Computed values

* VMnAl2 (110) surface (F-43m, No. 216), 4.1 Å film: DFT (PBEsol) largest local magnetic moment (spin contribution) 1.859 μB
* Ca3Bi3As2PSe3 (Cm, No. 8): DFT (r2SCAN) CBM effective mass 1.13 m_0
* delafossite AgAlO2 (R-3m): MACE-MPA-0+D3(BJ) (machine-learned potential) volume 11.2 Å³ per atom [measured: AgAlO2 (P63/mmc): volume = 11.09 Å³/atom (diffraction)]
* In6As5Sb (C2, No. 5), neutral indium-on-arsenic antisite (In(As)) (site 4 of 5), 36-atom cell, from the pure elements: DFT (r2SCAN) energy of formation 2.08 eV
* Ni3Si4 (R-3m), (11-20) surface, 5.4 Å film: DFT (r2SCAN) near-Fermi-level density of states (DOS, window half-width ≈ 0.2 eV) 0.380 states/eV per atom
* Sc2Ge (P4/nmm, No. 129), bismuth replacing germanium (Bi(Ge)), 1 in 8: WC (remark: doubtful: it includes the strain energy of another functional's geometry) substitutional energy 0.43 eV
* SrNiCuSi (P-6m2), (11-20) surface, 4.0 Å film: DFT (r2SCAN) ⟨dNN⟩ 2.438 Å, separation of the film's two opposite outermost atomic planes 2.489 Å, minimum nearest-neighbour distance 2.190 Å
* stannite-type copper cadmium tin sulfide, platinum replacing cadmium (Pt(Cd)), 1 in 4: SCAN+rVV10 (remark: doubtful: the moment doesn't fit the electron count, so bands are partly filled on this k-mesh) cell spin magnetic moment 1.185 μB, largest local magnetic moment (spin contribution) 0.435 μB
* ordered Si0.5Ge0.5 (P4_122, No. 91), neutral silicon-on-germanium antisite (Si(Ge)), 64-atom cell: DFT (PBEsol) calculated widest gap in the density of states around EF 0.331 eV, calculated ε(lowest unoccupied) − ε(highest occupied) 0.331 eV [measured: Si0.5Ge0.5 (alloy, amorphous): optical gap = 1.45 eV (film, hydrogenated a-Si,Ge:H, about 50 at.% Ge, glow discharge, Tauc plot)]
* ordered Hf2TiSi1.5Ge0.5 (Cm, No. 8): MACE-MPA-0 (machine-learned potential) incompressibility 144 GPa
* ordered LiAl0.5Ga0.5TeSe (P1, No. 1): PET-OMat-S (machine-learned potential) G_VRH 15.26 GPa, modulus of elasticity (Hill average) 39.27 GPa, highest Gamma-point phonon wavenumber of the calculated cell 346.2 cm-1, Li2AlGaTe4–Li2AlGaSe4 mixing energy (Pc endmembers as reference) 12.81 meV per atom, Poisson's ratio (Hill) 0.287, longitudinal sound velocity vl (polycrystalline) 3.567 km/s
* ZrNi4Ga (F-43m, No. 216), neutral zirconium vacancy (V(Zr)), 24-atom cell, from the pure elements: OFR2 (remark: doubtful: it includes the strain energy of another functional's geometry) energy of formation 3.03 eV
* HfTa5C6 (P-3m1), neutral Hf vacancy, 48-atom cell, from the pure elements: r²SCAN+SOC (remark: doubtful: it includes the strain energy of another functional's geometry) energy of formation 5.90 eV
* ordered Mg0.125Cd0.75Zn0.125Se (I-4m2, No. 119), neutral cadmium vacancy (V(Cd)), 32-atom cell: hybrid DFT (HSE06) (remark: doubtful: the moment doesn't fit the electron count, so bands are partly filled on this k-mesh) calculated widest gap in the density of states around EF 1.311 eV, calculated ε(lowest unoccupied) − ε(highest occupied) 0.000 eV, cell spin magnetic moment 1.75 μB, largest local magnetic moment (spin contribution) 0.300 μB
* Y4ScSe7 (Cm, No. 8), neutral yttrium vacancy (V(Y)) (site 2 of 4), 36-atom cell: r²SCAN+D3(BJ)-ATM near-Fermi-level density of states (DOS, window half-width ≈ 0.4 eV) 0.005 states/eV per atom
* La3Zn2 (101) surface (I4/mmm, No. 139), 7.3 Å film: DFT (r2SCAN) calculated E_gap 0.00 eV
* Sc2Mn2CoAl (C2/m, No. 12): mBEEF (remark: doubtful: it includes the strain energy of another functional's geometry) formation energy from the elements -0.17 eV atom⁻¹
* Li2PdSb (F-43m, No. 216), neutral lithium vacancy (V(Li)) (next to 4 Li and 4 Sb), 32-atom cell: vdW-DF3-opt1 near-Fermi-level density of states (DOS, window half-width ≈ 0.4 eV) 0.340 states/eV per atom
* Sc3P2 (Pnma, No. 62): r²SCAN+D3(BJ)+SOC near-Fermi-level density of states (DOS, window half-width ≈ 0.4 eV) 0.676 states/eV per atom
* ordered NaNbSe1.5S0.5 (11-20) surface (P3m1, No. 156), 5.2 Å film: hybrid DFT (HSE06) EA 3.84 eV
* LaCu2Zn10 (P-1, No. 2), neutral copper vacancy (V(Cu)), 26-atom cell, from the pure elements: MACE-MPA-0 (machine-learned potential) energy of formation 0.82 eV
* TaWSi (Ima2), (010) surface, 9.0 Å film: DFT (r2SCAN) surface energy γ 3.21 J m-2
* Al6Ge5 (R-3c, No. 167), nickel replacing aluminum (Ni(Al)), 1 in 24: SOGGA11 (remark: doubtful: it includes the strain energy of another functional's geometry) substitutional energy 1.03 eV
* SrMg3Cu (P2_1/m, No. 11), neutral copper vacancy (V(Cu)), 60-atom cell, from the pure elements: hybrid DFT (HSE06) (remark: doubtful: it includes the strain energy of another functional's geometry) energy of formation 0.54 eV
* Ca2CdBi2 (010) surface (Cmc2_1, No. 36), 17.5 Å film: vdW-DF3-opt1 EA 3.13 eV
* TaWSi4 (101) surface (P4/mmm, No. 123), 12.0 Å film: DFT (r2SCAN) ⟨dNN⟩ 2.581 Å, separation of the film's two opposite outermost atomic planes 10.73 Å, minimum nearest-neighbour distance 2.513 Å
* ScCuIn (10-10) surface (P-62m, No. 189), 12.7 Å film: r²SCAN+SOC (remark: doubtful: it includes the strain energy of another functional's geometry) surface energy γ 1.56 J m-2
* ordered Sc0.2In0.8N (100) surface (I4/m, No. 87), 10.9 Å film: hybrid DFT (HSE06) EA 4.06 eV
* CuAgMoTe4 (P222): hybrid DFT (HSE06) calculated E_gap 0.56 eV
* NaMg2AlS4 (I-42m), (100) surface, 6.0 Å film: BLYP (remark: doubtful: it includes the strain energy of another functional's geometry) surface energy γ 0.60 J m-2
* Zr5NbCN5 (P4/mmm, No. 123): hybrid DFT (HSE06) near-Fermi-level density of states (DOS, window half-width ≈ 0.4 eV) 0.225 states/eV per atom
* TaCrAlC, (10-10) film, about 8 Å thick (on the ordered crystal's own axes), with Si for the outermost Al: hybrid DFT (HSE06) net spin moment 0.53 Bohr magnetons per atom